Computed values

When Ag1 O8 P3 (C2/m, No. 12) is calculated with LDA (remark: doubtful: it relaxed to a cell whose proportions differ from the given one's by over 8%), the formation enthalpy is -2.02 eV atom⁻¹.
When Nb1 Ta1 Te8 V1 W1 (Cm, No. 8) is calculated with rVV10, the net magnetic moment μ is 0.14 μ_B/atom.
We ran r2SCAN on ordered AlP<sub>0.5</sub>Sb<sub>0.5</sub> (P3m1, No. 156) (in the unit cell of Ga<sub>2</sub>PSb) and found that its Hill shear modulus is 38.88 GPa, its VRH Young's modulus is 98.89 GPa, its elastic stiffness coefficient c<sub>11</sub> is 128.3 GPa, its elastic stiffness coefficient c<sub>12</sub> is 47.52 GPa and its elastic stiffness coefficient c<sub>13</sub> is 36.08 GPa.
When Mn1 O2 (Pnnm, No. 58) is calculated with PBEsol, the density of states within about 0.2 eV of the Fermi energy is 0.244 states/eV per atom and the largest atomic spin magnetic moment is 2.423 μ_B. In experiments on Mn1 O2 (P42/mnm), the ordered moment is 2.34 μB (for Mn).
When Al4 Ce1 Ge2 Ir1 (P4/mmm, No. 123) is calculated with r2SCAN, the average volume per atom is 18.6 Å^3/atom.
When Al3 Au1 Ni2 Y3 (P-62m, No. 189) is calculated with PBEsol, the density of states within about 0.2 eV of the Fermi energy is 0.722 states/eV per atom.
When Ag6 P1 Sb1 Se6 (R3, No. 146) (in the unit cell of Ag<sub>6</sub>SbPS<sub>6</sub>) is calculated with PBEsol+D3(BJ) (remark: doubtful: the gap is so narrow that the bands may be crossed or inverted), the computed minimum direct band gap is 0.729 eV.
When Al2 Mg1 Si1 Zn1 (I4mm, No. 107) ([110] axis strained uniaxially by +1%) is calculated with r2SCAN (remark: doubtful), the optical constant n at 193 nm is 0.362.
When Cr<sub>2</sub>AlC MAX phase (P6<sub>3</sub>/mmc, No. 194) is calculated with HSE06, the formation enthalpy is 0.31 eV atom⁻¹.
When Al1 Rh1 U1 (P-62m, No. 189) is calculated with HISS, the density of states within about 0.2 eV of the Fermi energy is 0.434 states/eV per atom, the spin polarization around the Fermi energy is 11.92 % and the largest atomic spin magnetic moment is 1.982 μ_B. Measurements on it find an ordered moment of 0.94 μB (ZrNiAl type, for U, polarized neutron diffraction).
We ran PBEsol on Al1 Cu2 Ge1 Y1 (I4mm, No. 107) (pressure: 5 GPa) and found that its average volume per atom is 15.9 Å^3/atom.
We ran PBEsol on Al1 Ba2 P1 Sn1 (P2<sub>1</sub>/m, No. 11) and found that its formation enthalpy is -0.76 eV atom⁻¹.